Q: What does PBE give for Pd9In [Amm2]?
A: The formation energy is -0.16 eV atom⁻¹.
In experiments on Pd0.9In0.1 (alloy, Fm-3m), the formation enthalpy is -22.61 kJ/mol (320 K, liquid-tin solution calorimetry).

Task: estimate the r2SCAN+rVV10 result for Ga2(NH2)F5 [P1].
Answer: formation energy -2.14 eV atom⁻¹

Q: What does r2SCAN+U give for Mn2VO3(PO4) [Cm]?
A: The formation energy is -2.41 eV atom⁻¹.

Q: What does PBE give for AuSnF8 [P-1] (no spin)?
A: The formation energy is -1.59 eV atom⁻¹.

Q: What does r2SCAN+rVV10 give for Bi4MnSe7 [C2/m]?
A: The formation energy is -0.51 eV atom⁻¹.

Task: estimate the r2SCAN result for Ni2In-type Rb2S [P63/mmc].
Answer: formation energy -1.16 eV atom⁻¹
Measurements on Rb2S (Fm-3m) find a formation enthalpy of -83.2 kcal/mol (298 K).

Q: What does r2SCAN+rVV10 give for alpha-bismuth orthoniobate?
A: The formation energy is -2.35 eV atom⁻¹.

Task: estimate the r2SCAN result for Os2TiSi [Fm-3m].
Answer: formation energy -0.70 eV atom⁻¹